WMo3N2 (space group P-4m2), neutral Mo vacancy (site 3 of 3), 24-atom cell, from the pure elements
functional: r²SCAN+SOC
remark: doubtful: it includes the strain energy of another functional's geometry
ΔEf: 0.88 eV

Nb₃N (space group #62)
functional: BEEF-vdW
remark: doubtful: it includes the strain energy of another functional's geometry
E_form: -0.58 eV atom⁻¹

Rb₂LiAs (space group #63)
functional: DSH
calculated widest gap in the density of states around EF: 1.627 eV
calculated gap between the highest occupied and lowest unoccupied levels: 1.627 eV

TlPO₄ (thallium(III) phosphate) (space group #63)
functional: r2SCAN
a-axis length: 5.441 Å
b: 8.095 Å
lattice parameter c: 7.151 Å
expt.: a = 5.395, b = 8.01, c = 7.071 Å (X-ray diffraction, on the paper's own axes)